We ran r²SCAN+rVV10 on In2Ag3TlS6 (C222) and found that its energy of formation is -0.43 eV per atom. We ran r²SCAN on ZnMg2As2 (I41/acd) and found that its energy of formation is -0.56 eV per atom. We ran r²SCAN on Ti4La4PbO15 (P-3c1) and found that its energy of formation is -3.41 eV per atom. When SnCuMg (F-43m) is calculated with r²SCAN, the energy of formation is -0.19 eV per atom. We ran r²SCAN on Hf2Fe3Co (R-3m) and found that its energy of formation is -0.26 eV per atom. We ran rev-vdW-DF2 on LiMg2SbP (Immm) and found that its energy of formation is -0.52 eV per atom. When SnPt6Ti (P4/mmm) is calculated with PBEsol, the energy of formation is -0.64 eV per atom. We ran r²SCAN on Cu2TlSe2 (I4/mmm) and found that its energy of formation is -0.32 eV per atom. In experiments on it, the formation enthalpy is -118.6 kJ/mol (298 K, EMF of cells with a Cu+ solid electrolyte). We ran r²SCAN on PdLi4H5 (I4/m) and found that its energy of formation is -0.38 eV per atom. We ran r²SCAN on half-Heusler NiTiGe (F-43m) and found that its energy of formation is -0.74 eV per atom. We ran HSE06 on Cs3Mo2N5 (R-3c) and found that its energy of formation is -0.40 eV per atom. When GaGeSe (R-3m) is calculated with r²SCAN+D4, the energy of formation is -0.45 eV per atom. When AlGaH4S2BrCl5 (P1) is calculated with r²SCAN+rVV10, the energy of formation is -0.98 eV per atom. We ran r²SCAN on Pb2GeTa4O13 (P1) and found that its energy of formation is -2.62 eV per atom. When La2NiRh3 (R-3m) (no spin) is calculated with r²SCAN, the energy of formation is -0.65 eV per atom. We ran r²SCAN on Li3O (R-3c) and found that its energy of formation is -1.27 eV per atom. When CaAl9Bi2Sb7Te (R3m) is calculated with r²SCANh, the energy of formation is -0.38 eV per atom. We ran HSE06 on LaMgIO6 (P312) and found that its energy of formation is -1.88 eV per atom. We ran r²SCAN on BiNaTeSe (R3m) and found that its energy of formation is -0.75 eV per atom. We ran r²SCAN+U on V2Cu2Tl3O8 (P-1) and found that its energy of formation is -1.57 eV per atom. We ran r²SCAN+D4 on HfO4Se (C2/c) and found that its energy of formation is -2.32 eV per atom. When WC-type hafnium monosulfide is calculated with r²SCAN, the energy of formation is -1.71 eV per atom. When Pa2Si2O9 (Pmmn) is calculated with r²SCAN, the energy of formation is -3.45 eV per atom. When Fe2Mn5H13 (P-31c) is calculated with r²SCAN, the energy of formation is -0.07 eV per atom. We ran r²SCAN+rVV10 on GaSb3O6 (P21) and found that its energy of formation is -1.55 eV per atom. We ran HSE06 on ordered Mg0.4Cd0.2Zn0.4S (I-4m2) and found that its energy of formation is -1.16 eV per atom. We ran PBEsol on Li5Ge4 (Amm2) and found that its energy of formation is -0.20 eV per atom. When Be3Ni2Ge (P-3m1) is calculated with r²SCAN, the energy of formation is -0.18 eV per atom. When V6B14O25NI (R3) is calculated with r²SCAN+U, the energy of formation is -2.40 eV per atom. We ran HSE06 on LiNa2K3AsP17 (P1) and found that its energy of formation is -0.35 eV per atom. We ran r²SCAN on TiFeCoAl (F-43m) and found that its energy of formation is -0.47 eV per atom. We ran r²SCAN on NbTi6CN6 (R3m) and found that its energy of formation is -1.73 eV per atom.